DFT results

compound & symmetry & system & method & remark & result & experiment \\
\hline
UAs2 & P4/nmm & - & DFT-LDA & - & density of states within about 0.2 eV of the Fermi level 1.870 states/eV per atom; spin polarisation near the Fermi level 74.46 %; largest spin moment on one atom 1.164 μB & ordered moment = 1.61 μB (for U, give or take 0.11, by neutron diffraction) \\
CoGaZr(10-10) & P-62m & slab thickness = 13.9 Å & r²SCAN & - & density of states within about 0.2 eV of the Fermi level 0.747 states/eV per atom & - \\
AlCCrTi(11-20) & P-6m2 & slab thickness = 7.3 Å & GGA-PBEsol & - & density of states within about 0.2 eV of the Fermi level 0.720 states/eV per atom; spin polarisation near the Fermi level 9.84 %; largest spin moment on one atom 1.000 μB & - \\
LiLa2FeO6 & R-3 & - & vdW-DF & not the ground state & calculated widest gap near the Fermi level 0.693 eV; calculated gap between filled and empty levels 0.693 eV & - \\
GeNiTi & - & (110)-cut slab, roughly 8 angstroms thick, using the ordered phase's crystallographic axes, outermost germanium atoms replaced by tin & optB86b-vdW & - & work function 4.7 eV & - \\
Ta$_{13}$W$_3$ & Amm2 & neutral vacancy on the Ta sublattice (site 2 of 7), 32-atom supercell & r2SCAN+D3(BJ)-ATM & - & density of states within about 0.4 eV of the Fermi level 1.042 states/eV per atom & - \\
VCo3Ni3 & P63/m & (10-10) surface, 11.4 Å film & GGA-PBEsol & - & density of states within about 0.2 eV of the Fermi level 1.156 states/eV per atom; spin polarisation near the Fermi level -40.37 %; largest spin moment on one atom 1.647 μB & - \\
RuSi$_2$Sr & - & (010)-cut slab, approximately 8 Å thick, indexed in the unit cell of the ordered structure & r²SCAN & - & density of states within about 0.2 eV of the Fermi level 0.590 states/eV per atom & - \\
MnSe$_4$Sn & P2/m & free-standing 2D crystal, N = 3 layers & r2SCAN+rVV10 & - & mean distance to the nearest neighbour 2.547 Å; height between the outermost atoms 15.31 Å; mean spacing of the layers 6.133 Å & - \\
HfK$_2$Se$_4$Sn & P2/m & Sn-site In, 1/4 substitution & r²SCAN & - & calculated widest gap near the Fermi level 0.526 eV; calculated gap between filled and empty levels 0.000 eV & - \\
IrLi$_4$O$_5$ & I4/m & - & HSE & - & density of states within about 0.2 eV of the Fermi level 0.274 states/eV per atom & - \\
Al$_7$As$_4$P$_3$ & R3m & Al-site Cd (site 2 of 7), 1/21 substitution & r²SCAN & doubtful & substitution energy 1.9 eV & - \\
Be$_2$CaP$_2$(10-11) & P-3m1 & slab thickness = 8.7 Å & WC & doubtful: it includes the strain energy of another functional's geometry & surface energy 0.7 J/m² & - \\
O$_2$W(110) & Fm-3m & slab thickness = 6.9 Å & GGA-PBEsol & - & work function 4.0 eV & O2W (P21/c): work function = 4.95 eV \\
Sc$_2$Te$_3$ & C2/m & neutral vacancy on the Te sublattice (site 2 of 2), tellurium-rich, 30 atoms/cell & r²SCAN & - & formation energy 3.5 eV & - \\
Al$_3$RhSn$_2$Y$_3$(10-10) & P-62m & slab thickness = 6.2 Å & r2SCAN+SOC & - & work function 3.6 eV & - \\